Calculations on CuPI$_5$ (P1, #1) with r2SCAN+rVV10 yield an E$_f$ of -0.09 eV atom⁻¹.
With r²SCAN, we obtain for BaVSe$_4$ (P1, #1) an E$_f$ of -1.24 eV atom⁻¹.
Calculations on TlRuO$_4$ (P4$_2$/mmc, #131) with r²SCAN yield an E$_f$ of -0.83 eV atom⁻¹.
Calculations on CuFeHf$_2$O$_6$ (P-31m, #162) with r2SCAN+U yield an E$_f$ of -2.53 eV atom⁻¹.
With r2SCAN+rVV10, we obtain for Ga$_2$Se (gallium(I) selenide) (P-1, #2) an E$_f$ of -0.40 eV atom⁻¹.
With r2SCAN+rVV10, we obtain for ScGa$_2$CrSe$_6$ (Cm, #8) an E$_f$ of -1.00 eV atom⁻¹.
Calculations on BiSc$_2$AlTe$_5$ (Pm, #6) with r2SCAN+rVV10 yield an E$_f$ of -0.93 eV atom⁻¹.
Calculations on Nb$_5$Ga$_3$ (I4/mcm, #140) with r²SCAN yield an E$_f$ of -0.41 eV atom⁻¹. Measurements on Nb5Ga3 (I4/mcm) find a formation enthalpy of -212 kJ/mol (powder, high-temperature direct synthesis calorimetry).